DFT results

MoSe2 (Pa-3, no. 205) by DFT (PBEsol) -> formation energy -0.16 eV per atom; vs experiment: MoSe2 (P63/mmc): formation enthalpy -234.2 kJ/mol (powder, 298.15 K, fluorine-combustion calorimetry)
ordered In0.75Ga0.25P0.375As0.625 (P1, no. 1), neutral Ga_P defect (next to 2 Ga and 2 In), 32-atom host supercell by DFT (r2SCAN) -> mean outward shift of the defect site's first shell of neighbours 0.050 Å, largest shift of a host atom 0.088 Å
Ta3MoN4 (P2/m), (110) surface, 12.5 Å film by DFT (PBEsol) -> density of states within about 0.2 eV of the Fermi level 0.410 states/eV per atom
Cd4Hg2S3Se3 (Pmm2, no. 25) by DFT (PBEsol) -> calculated gap between filled and empty levels 0.152 eV